DFT results

rhombohedral Na2TiTeO6 in R-3, no. 148 by TASK → theoretical band gap 2.91 eV
Al3P2As in C222, at 4.5 GPa by r²SCAN (remark: without LO-TO splitting) → top optical phonon 469 cm⁻¹
pilsenite (Bi4Te3), under 1.5 GPa pressure by r2SCAN+D4 → theoretical band gap 0.00 eV
rhombohedral La3FeBi in R3m, no. 160, +2% biaxial strain parallel to (0001) by AM05 → lowest optical phonon at the zone centre (negative if imaginary) -56.17 cm⁻¹
Na2HgSiSe4 in I-42m by HSE → theoretical smallest direct gap 2.074 eV
rhombohedral Al4BAs3Sb2 in R3m, no. 160 by GGA-PBEsol → energy of formation -0.02 eV per atom
monoclinic MgZn2Cl6 in C2/m, no. 12 by TASK → mean electron mass 1.15 electron masses
tetragonal CdSnN2 in I-42d, no. 122 by PET-MAD-S 1.6 (machine-learned potential) → volume 15.6 Å³ per atom
trigonal Cs6OSe2 in P-3m1, no. 164 by GGA-PBEsol → static permittivity 16.6
orthorhombic RaAu2Cl6 in Immm, no. 71 by PET-MAD-S 1.6 (machine-learned potential) (remark: without LO-TO splitting) → top optical phonon 308 cm⁻¹
trigonal ScIn2N3 in P-3m1, no. 164, -0.5% biaxial strain parallel to (0001) by r²SCAN → energy relative to the unstrained cell 0.972 meV/atom, mean in-plane stress, positive in tension -2.239 GPa
Li2InAlSe3S in Cm by GGA-PBEsol → energy of formation -0.98 eV per atom
trigonal TiSi3C4 in P3m1, no. 156, uniaxially strained by +0.8% along [0001] by DD-RSH-CAM → theoretical smallest direct gap 2.218 eV
trigonal InGaAl4As6 in P3m1, no. 156 by r2SCAN0 → theoretical smallest direct gap 2.317 eV
Hf3C2 in R-3m by GGA-PBEsol → volume 14.6 Å³ per atom
tetragonal K2RbPS4 in I-42m, no. 121 by SOGGA → mean electron mass 0.80 electron masses
Al2S2Se in Imm2 by MACE-MPA-0+D3(BJ) (machine-learned potential) → lowest optical phonon at the zone centre (negative if imaginary) 59.68 cm⁻¹
monoclinic Ge3S5Se in Cm, no. 8, +2% biaxial strain parallel to (001) by r2SCAN+rVV10 → energy relative to the unstrained cell 4.259 meV/atom, mean in-plane stress, positive in tension 1.599 GPa
tetragonal CuPS3 in P42/mnm, no. 136, under uniaxial strain of +3.6% in the [001] direction, other dimensions fixed by DD-r2SCANH → theoretical band gap 2.42 eV [measured: unstrained CuPS3 (P42/mnm): band gap = 2.2 eV (298 K, UV-vis diffuse reflectance)]
hexagonal ordered In1.5Al0.5O3 in P-6m2, no. 187, uniaxially strained by +0.8% along [11-20] by rSCAN → theoretical smallest direct gap 2.212 eV
trigonal Ta2NbRh9 in P-3m1, no. 164 by optB88-vdW → density of states within about 0.4 eV of the Fermi level 0.617 states/eV per atom
δ-Al3Ni2 in P-3m1, no. 164, under uniaxial strain of -3% in the [11-20] direction, other dimensions fixed by r²SCAN → lowest optical phonon at the zone centre (negative if imaginary) 215.4 cm⁻¹
monoclinic In4AlN3Sb2 in Cm, no. 8 by GGA-PBEsol → energy of formation -0.02 eV per atom
MoPt2-type WPt2, +1% biaxial strain parallel to (001) by HSE → lowest optical phonon at the zone centre (negative if imaginary) 109.3 cm⁻¹
tetragonal ordered Cs0.5Rb0.5LiTe in P4mm, no. 99 by TASK → theoretical smallest direct gap 4.335 eV
MgHfAs2 in R-3m by GGA-PBEsol → density of states within about 0.2 eV of the Fermi level 0.195 states/eV per atom, mean Fermi velocity 6.282 10⁵ m/s
delta-Pd2Al3, +2% biaxial strain parallel to (11-20) by WC → theoretical band gap 0.00 eV
tetragonal ordered Mg0.4Cd0.2Zn0.4S in I-4m2, no. 119 by LDA → volume 21.2 Å³ per atom
BeZnGe2As4 in I-4, -0.5% uniaxial strain along [110] by GGA-PBEsol (remark: without LO-TO splitting) → top optical phonon 520 cm⁻¹
chalcopyrite CdGeAs2, +1.2% [001]/[110] shear strain by GGA-PBEsol → energy relative to the unstrained cell 0.429 meV/atom, shear stress 0.459 GPa
cubic Rb2PdH6 in Fm-3m, no. 225, under uniaxial strain of +1.6% in the [110] direction, other dimensions fixed by HSE → theoretical smallest direct gap 4.517 eV
Ru5Ni in P4/mmm, on the lattice of Fe5Ni by r²SCAN → lowest optical phonon at the zone centre (negative if imaginary) 114.5 cm⁻¹